Calculated properties

Formula	Space group	System	Functional	Remark	Result	measured
HfTiN2	P4/nmm	-	DFT-PBEsol	-	lowest optical phonon at the zone centre (negative if imaginary) 116.9 cm⁻¹; resistivity from phonons at 300 K (in the basal plane) 23.48 μΩ cm; resistivity from phonons at 300 K (along c) 27.21 μΩ cm; electron-phonon coupling constant λ 1.005; electrons' mean free path at 300 K 3.401 nm	-
Ca3PCl3	Pm-3m	-	DFT-PBEsol	-	Poisson's ratio (Hill average) 0.230; longitudinal speed of sound in a polycrystal 5.845 km/s; transverse speed of sound in a polycrystal 3.463 km/s; elastic Debye temperature 388.3 K	-
D03 LaMg$_3$	-	-	DFT-PBEsol	-	volume 26 Å³ per atom	volume = 26.29 Å³/atom (diffraction)
NbRuGa2	I-4m2	-	PET-OMat-S (machine-learned potential)	-	energy of formation -0.2 eV per atom	-
NbTaMo	I4mm, #107	-	DFT-PBEsol	-	resistivity from phonons at 300 K (in the basal plane) 8.217 μΩ cm; resistivity from phonons at 300 K (along c) 12.62 μΩ cm; electron-phonon coupling constant λ 0.490; electrons' mean free path at 300 K 7.880 nm	-
zinc monoxide (ZnO)	-	under 8 GPa	DFT-PBEsol	-	hole mass (harmonic mean over directions) 0.442 m_e; shear modulus (Hill average) 32.28 GPa; Young's modulus (Hill average) 91.43 GPa; elastic constant C11 227.0 GPa; elastic constant C12 166.1 GPa	ZnO (P63mc) at ambient pressure: Young's modulus = 124 GPa (298 K); ZnO (wurtzite, P63mc) at ambient pressure: hole mass = 0.59 m_e; ZnO (zincite, P63mc) at ambient pressure: shear modulus = 46.8 GPa (298 K, isotropic average), C11 = 209.7 GPa (single crystal, 298 K), C12 = 121.1 GPa (single crystal, 298 K)
D022 niobium trialuminide	-	-1% [110] uniaxial strain	PET-MAD-S 1.6 (machine-learned potential)	-	lowest optical phonon at the zone centre (negative if imaginary) 183.2 cm⁻¹	-
W	Im-3m	-2% biaxial strain in the (001) plane	GFN1-xTB (tight binding)	-	volume 17 Å³ per atom	unstrained W (Im-3m): volume = 15.85 Å³/atom (298 K, diffraction)
Ti$_2$RuAl$_5$	P4/mmm, #123	-	DFT-PBE	-	density of states within about 0.2 eV of the Fermi level 0.844 states/eV per atom	-
CrW	Pm$\bar{3}$m, #221	-	DFT (LDA)	-	calculated band gap 0.0 eV	-
cubic columbium carbide	-	+1.5% [001] uniaxial strain	DFT-PBEsol	-	calculated band gap 0.0 eV	unstrained NbC (NaCl type, Fm-3m): band gap = 0 eV (a metal, no gap)
zinc-blende BeS	F-43m	-0.5% uniaxial strain along [110]	GW (G0W0@LDA)	-	calculated band gap 4.6 eV	unstrained BeS (F-43m): band gap = 5.5 eV
ZrAu$_2$In	Fm$\bar{3}$m, #225	at the lattice parameters of ZrCu$_2$In	LDA (VWN)+SOC	doubtful	mean Fermi velocity 7.284 10⁵ m/s	-
Rb$_3$NbO$_8$	I$\bar{4}$2m, #121	-	HSE06@PBE	-	calculated band gap 5.2 eV	-
metallic silver (Ag)	-	under 3 GPa	WC	-	density of states within about 0.2 eV of the Fermi level 0.260 states/eV per atom; mean Fermi velocity 14.23 10⁵ m/s	-
cubic barium difluoride	-	-	DFT (r2SCAN)	-	volume 20 Å³ per atom	volume = 19.86 Å³/atom (diffraction)
ordered CdS$_{0.5}$Se$_{0.5}$	P$\bar{4}$m2, #115	-1% [001] uniaxial strain	GLLB-SC	-	calculated band gap 1.8 eV	-
TiRuPtSi$_2$	I$\bar{4}$m2, #119	at the lattice parameters of ZrRuPtSi$_2$	DFT-PBEsol	-	mean distance to the nearest neighbour 2.470 Å; mean distance from the Ti site to its 16 nearest neighbours 3.088 Å	-
Cs4I3Br	Im-3m	-	PET-OMAD-S (machine-learned potential)	-	volume 44 Å³ per atom	-
alpha-Ti	P63/mmc	at 4.5 GPa	DFT-PBEsol	-	resistivity from phonons at 300 K (in the basal plane) 49.25 μΩ cm; resistivity from phonons at 300 K (along c) 46.21 μΩ cm; electron-phonon coupling constant λ 0.646; electrons' mean free path at 300 K 2.652 nm	Ti (P63/mmc) at ambient pressure: electron–phonon coupling constant = 0.38 (empirical, from tunnelling, Tc and specific heat); Ti (hexagonal, P63/mmc) at ambient pressure: resistivity = 45.4 μΩ cm (single crystal, in the basal plane, 298 K), resistivity = 48 μΩ cm (single crystal, along c, 298 K)
Zr$_2$Ga	I4/mcm, #140	at the lattice parameters of Zr$_2$Ni	DFT-PBEsol	-	resistivity at 300 K 28 μΩ cm	-
hcp elemental cadmium	-	+0.8% [0001] uniaxial strain	DFT (r2SCAN)	-	volume 22 Å³ per atom	unstrained Cd (P63/mmc): volume = 21.59 Å³/atom (diffraction)
perovskite potassium trifluoromagnesate	-	under 3 GPa	DFT-PBEsol	without LO-TO splitting	top optical phonon 512 cm⁻¹	KMgF3 (Pm-3m) at ambient pressure: highest zone-centre phonon = 456.7 cm⁻¹ (single crystal, infrared reflectivity at room temperature)
zinc-blende GaSb	F-43m	-3.6% biaxial strain in the (001) plane	DFT-PBEsol	-	bulk modulus 63 GPa	unstrained GaSb (4-coordinated, F-43m): bulk modulus = 56.1 GPa